{"formula": "Zn4SeTe3", "sg": "I-42m", "xc": "HSE06", "calculated direct gap Eg,dir [eV]": 2.099}
{"formula": "ScGa5N6", "sg": "Cm", "xc": "GGA-PBEsol", "calculated direct gap Eg,dir [eV]": 2.155}
{"formula": "xenotime YPO4", "sg": "I41/amd", "xc": "r²SCAN", "calculated direct gap Eg,dir [eV]": 6.789, "expt.": "optical gap 8.55 eV (powder, 7 K, exciton peak in VUV luminescence excitation spectrum)"}
{"formula": "YNbO4", "sg": "Cmmm", "case": "pressure: 2.5 GPa", "xc": "PBE0@PBE", "calculated direct gap Eg,dir [eV]": 5.159, "expt.": "YNbO4 (C2/c) at ambient pressure: optical gap 4.3 eV (luminescence excitation spectrum)"}